Within HSE06@PBE, ordered Cd$_{0.25}$Zn$_{0.75}$O in #156 is found to have a calculated min. direct gap of 1.722 eV. When Cd0.25Zn0.75O (alloy, P63mc) is measured, the band gap is 2.46 eV (film, near-band-edge luminescence). Within vdW-DF-cx, alpha-ThSi2-type calcium disilicide (fixed LaSi$_{2}$ cell) is found to have a mean density of states in a window of roughly ±0.2 eV centred on E$_{F}$ of 0.295 states/eV per atom. Within HSE06@PBE, ordered Mg$_{0.5}$Cd$_{0.25}$Zn$_{0.25}$O in #123 ((100) in-plane biaxial strain of -0.5%) is found to have a calculated min. direct gap of 3.600 eV. ordered Ge$_{0.25}$Si$_{0.75}$O$_{2}$ in #12 was studied in PBE, where its calculated band-gap energy equals 3.73 eV. A 2D sheet of GeBiSbTe4 was studied in HSE06@PBE, where its calculated band-gap energy equals 0.71 eV. Within PET-OMAD-S (machine-learned potential), Mg$_{2}$CdPCl$_{3}$ in #123 is found to have a heat of formation of -1.16 eV/atom. Within PBE, ordered Ba$_{0.5}$Sr$_{0.5}$TiO$_{3}$ in #38 is found to have a calculated band-gap energy of 1.82 eV. In experiments on Ba0.5Sr0.5TiO3 (alloy, Pm-3m), the optical gap is 3.2 eV (film, spin-coated at 8000 rpm on Si(100), annealed 850 C, reflectance Tauc plot). LaRh$_{3}$ in #166 (+2% uniaxial strain parallel to [11$\bar{2}$0]) was studied in PET-OMat-S (machine-learned potential), where its strain energy per atom equals 2.625 meV atom⁻¹ and its uniaxial tensile stress (negative in compression) equals 2.397 GPa. HfO2 in P42/nmc was studied in r2SCAN, where its mean atomic volume equals 10.9 Å3/atom. As measured, HfO2 (P21/c) has a volume of 11.53 Å³/atom (diffraction). Within PET-OMAD-S (machine-learned potential), ordered Ta$_{1.5}$Nb$_{1.5}$Pb in #155 ((0001) in-plane biaxial strain of -1.2%) is found to have a mean atomic volume of 18.6 Å3/atom. Within LDA, a free-standing 2D crystal of manganic chloride (MnCl$_{3}$) is found to have a maximum local spin moment of 3.529 Bohr magnetons. ordered Hf$_{0.5}$Ti$_{0.5}$N in #187 was studied in PET-OMat-S (machine-learned potential), where its Hill shear modulus equals 131.8 GPa, its isotropic Young's modulus in the Voigt–Reuss–Hill (VRH) scheme equals 334.0 GPa, its C11 equals 433.3 GPa, its C12 equals 129.4 GPa, its C13 equals 107.2 GPa and its C33 equals 619.7 GPa. tetragonal lithium indate ((001) in-plane biaxial strain of +2.4%) was studied in SCAN, where its electron band mass equals 0.32 m₀. CsSnIBr$_{2}$ perovskite in #123 was studied in PET-MAD-S 1.6 (machine-learned potential), where its mean atomic volume equals 42.2 Å3/atom. Within LDA, B2 nickel monoaluminide in #221 is found to have a mass density of 6.257 g/cc, an average distance from each atom to its closest neighbor of 2.453 Å, a unit-cell edge length a of 2.833 Å and a Ni-site bond length averaged over the 8 nearest neighbours of 2.453 Å. Experimentally, it has a density of 5.9 g/cm³ (298 K) and a = 2.881 Å (B2). A sheet of GeBi2Se2Te2 was studied in LDA (remark: doubtful), where its valence band maximum below the vacuum level equals 5.99 eV. TaVCrC in #164 was studied in LDA, where its mean atomic volume equals 11.8 Å3/atom. ordered Hf$_{0.5}$Zr$_{0.5}$Ta$_{0.5}$Nb$_{0.5}$O$_{4}$ in #35 (+3% uniaxial strain parallel to [100]) was studied in PBE, where its strain energy per atom equals 11.51 meV atom⁻¹ and its uniaxial tensile stress (negative in compression) equals 9.867 GPa. Hf$_{2}$Nb in #164 was studied in r2SCAN, where its mean density of states in a window of roughly ±0.2 eV centred on E$_{F}$ equals 0.844 states/eV per atom. Within PET-OMAD-S (machine-learned potential), GaAlNAs in #160 ((0001) in-plane biaxial strain of +0.75%) is found to have a mean atomic volume of 16.7 Å3/atom. Within PBEsol, tungsten monophosphide (WP) in #187 ((0001) in-plane biaxial strain of -3%) is found to have a mean atomic volume of 13.7 Å3/atom. In experiments on unstrained WP (Pnma), the volume is 14.39 Å³/atom (diffraction). A free-standing 2D crystal of ordered Sn$_{0.5}$Ge$_{0.5}$Se$_{2}$ (in-plane ε$_{xx}$ = ε$_{yy}$ = +2.4%) was studied in PBEsol, where its min. optical phonon freq. at Γ (imag. as negative) equals 64.27 cm-1. AgInO in #123 (under 2.5 GPa pressure) was studied in LDA (remark: doubtful), where its mean density of states in a window of roughly ±0.2 eV centred on E$_{F}$ equals 0.154 states/eV per atom. Within PBE+D3(BJ), the lithium aluminum bromide LiAlBr4 in Cmmm is found to have a harmonic mean of the directional hole effective masses of 1.090 m₀. Within PBE+D3(BJ), TlGaSSe in #187 is found to have a mean atomic volume of 26.0 Å3/atom. Ba$_{2}$AuGaCl$_{8}$ in #99 was studied in PBE+D3(BJ), where its heat of formation equals -1.59 eV/atom. Within PBEsol, GaIn6P7 in R3m (remark: without LO-TO splitting) is found to have a highest Γ-point phonon frequency of 357 cm-1. Within PBEsol, ordered Zr$_{0.5}$Hf$_{0.5}$O$_{2}$ in #65 is found to have a mean atomic volume of 12.5 Å3/atom. calcium titanium trioxide (CaTiO$_{3}$) in #221 (fixed PbTiO$_{3}$ cell) was studied in MACE-MPA-0 (machine-learned potential), where its longitudinal wave speed c$_{L}$ in a polycrystal equals 8.308 km s⁻¹, its aggregate shear-wave velocity V$_{S}$ equals 4.834 km s⁻¹ and its Debye temperature derived from elastic moduli equals 686.9 K. In the lab, CaTiO3 (perovskite, Pnma) shows a longitudinal speed of sound of 8.84 km/s (isotropic aggregate value) and a transverse speed of sound of 5.07 km/s (isotropic aggregate value). In the lab, unstrained CaTiO3 (Pnma) shows a Debye temperature of 750 K. TaMo7 in P2/m was studied in PBE, where its calculated band-gap energy equals 0.00 eV. InB4N5 in R3m was studied in SevenNet-0 (machine-learned potential) (remark: doubtful: it relaxed to a cell whose proportions differ from the given one's by over 8%), where its mean atomic volume equals 7.4 Å3/atom. Within PBE+D3(BJ), Sn$_{2}$PtS$_{6}$ in #164 is found to have a calculated band-gap energy of 0.62 eV.